{"compound": "MgCd2ZnS4", "space_group": "P3m1", "method": "PET-OMAD-S (machine-learned potential)", "mean atomic volume [Å^3/atom]": 22.8}
{"compound": "Sn2S3Se", "space_group": "R-3m", "method": "LDA", "mean atomic volume [Å^3/atom]": 23.1}
{"compound": "MoCuAl4", "space_group": "I4/mmm", "method": "r²SCAN", "mean atomic volume [Å^3/atom]": 17.5}
{"compound": "Fe", "space_group": "Fm-3m", "experimental value": "volume 11.58 Å³/atom (diffraction)", "method": "GGA-PBEsol", "remark": "doubtful", "mean atomic volume [Å^3/atom]": 9.9}